ZnY2Pd3 in P4/mmm by DFT (LDA) → heat of formation -0.74 eV/atom
PbHg4S5 in I4/mmm by DFT-r2SCAN → density 8.746 g cm⁻³, nearest-neighbor distance averaged over all atoms 2.714 Å, a 4.013 Å, mean bond length between the Hg site and its 6 nearest neighbours 2.802 Å
germanium by WC → atomic volume 22.9 Å³/atom; vs measured: volume 22.64 Å³/atom (298 K, diffraction)
YGe3 in Cmcm, at 2 GPa by optB88-vdW → density of states within about 0.2 eV of the Fermi energy 0.313 states/eV per atom
Y2Zn2Cu in C2/m by vdW-DF-cx+U → density of states within about 0.2 eV of the Fermi energy 0.771 states/eV per atom
Pd2Al in Pnma by LAK → density of states within about 0.4 eV of the Fermi energy 0.362 states/eV per atom
H6VO3F3 in R3m, at 3 gigapascals by v2-sregTM → net spin moment 0.15 μ_B/atom
Sr2CuO2I in R-3m by DFT-PBEsol (remark: without LO-TO splitting) → highest optical phonon frequency at Γ 642 cm^-1
Ni2CuIn in Fm-3m by DFT-PBEsol → heat of formation -0.06 eV/atom
Y3AlO6 in R3, at 9 GPa by DFT-PBEsol → calculated VBM–CBM gap 4.62 eV
ScGaMgO4 in R3m by DFT-HSE06 → calculated VBM–CBM gap 4.97 eV
Fe4PdAl5 in P4/mmm by rMS-RPBEl → net spin moment 0.17 μ_B/atom
UIrSi2 in Immm by DFT-r2SCAN → density of states within about 0.4 eV of the Fermi energy 0.685 states/eV per atom, spin polarization near the Fermi level 46.87 %, maximum atom-resolved spin moment 2.231 μ_B
Ca2CrNbO6 in C2/m by DFT-r2SCAN → conduction-band effective mass 0.76 m_0
LaAgPb2Al in I-4m2 by DFT-PBEsol → density of states within about 0.2 eV of the Fermi energy 0.383 states/eV per atom
Zr4Ti2MoBi in Amm2 by SOGGA11 → density of states within about 0.2 eV of the Fermi energy 0.861 states/eV per atom
In3Al3As4P2 in Cm by DFT-r2SCAN → conduction-band effective mass 0.13 m_0
WCo2Al in Fm-3m, lattice parameters set to TaCo2Al values by DFT-r2SCAN → density of states within about 0.2 eV of the Fermi energy 0.480 states/eV per atom, average Fermi velocity 3.587 10⁵ m/s, spin polarization near the Fermi level 87.11 %, maximum atom-resolved spin moment 1.444 μ_B
C4H8N2O2Se in P-1, -1.5% uniaxial strain along [010] by PET-MAD-S 1.6+D3(BJ) (machine-learned potential) → atomic volume 9.6 Å³/atom
Pt3Fe4 in R3 by DFT-PBEsol → heat of formation -0.10 eV/atom
trichromium silicide in Fm-3m by MACE-MPA-0 (machine-learned potential) → bulk modulus 211 GPa
Sr3Ga2As4 in C2/c, -0.8% isotropic strain within the (100) plane by DFT-PBEsol → atomic volume 26.3 Å³/atom
MgLu2SiO6 in R-3 by DFT-r2SCAN → heat of formation -3.42 eV/atom
dicalcium germanate in Ama2, lattice parameters set to Sr2GeO4 values by HSE06+BSE → index of refraction n at a wavelength of 589 nm accounting for electron-hole attraction 1.911